Calculated properties

| compound | symmetry | system | functional | volume [Å³ per atom] | experimental value |
|---|---|---|---|---|---|
| EuAu₂Sn | #225 | (110)-plane biaxial strain: +2.4% | DFT-PBEsol | 22.1 | - |
| HfRh₃ | #221 | P = 4 GPa | DFT-PBE | 15.1 | HfRh3 (Pm-3m) at ambient pressure: volume 14.96 Å³/atom (diffraction) |
| MnFe5Ni6 | P4/mmm | - | MACE-MPA-0 (machine-learned potential) | 11.4 | - |
| ordered PtGe₀.₂₅Si₀.₇₅ | #6 | -1% strain applied along the [100] axis | DFT-PBEsol | 15.2 | - |
| GeSiO4 | Cmmm | - | DFT-PBEsol | 8.6 | - |
| cubic KCdF3 | Pm-3m | - | PET-OMAD-S (machine-learned potential) | 16.9 | KCdF3 (Pnma): volume 16.13 Å³/atom (diffraction) |
| ordered Si₀.₅Ge₀.₅ | #25 | (001)-plane biaxial strain: +1.6% | DFT-PBE | 22.4 | - |
| LiZrPt₂ | #225 | P = 4 GPa | PET-OMAD-S (machine-learned potential) | 15.5 | - |
| Cd₆SeSTe₄ | #21 | - | DFT-r2SCAN | 32.4 | - |
| In₂BN₃ | #156 | - | DFT-PBEsol | 12.2 | - |
| Cd₃PbS₂Se₂ | #6 | - | PET-OMat-S (machine-learned potential) | 30.4 | - |
| ordered LaTa₀.₅Nb₀.₅O₄ | #5 | - | DFT-PBEsol | 13.5 | - |
| SnAs₂Se₄ | #119 | - | DFT-r2SCAN | 24.4 | - |
| MoSi₄C₅ | #156 | +2.4% strain applied along the [11-20] axis | DFT-PBEsol | 11.0 | - |
| HgZnS2 | P3m1 | - | MACE-MPA-0 (machine-learned potential) | 23.4 | - |
| rock-salt NaF | Fm-3m | - | DFT-r2SCAN | 11.9 | volume 12.44 Å³/atom (303 K, diffraction) |